When β-Ta (#136) ((001) biaxial strain, ε = +0.5%) is calculated with SevenNet-0 (machine-learned potential), the volume is 19 Å3/atom. In the lab, unstrained Ta (P-421m) shows a volume of 18.41 Å³/atom (diffraction).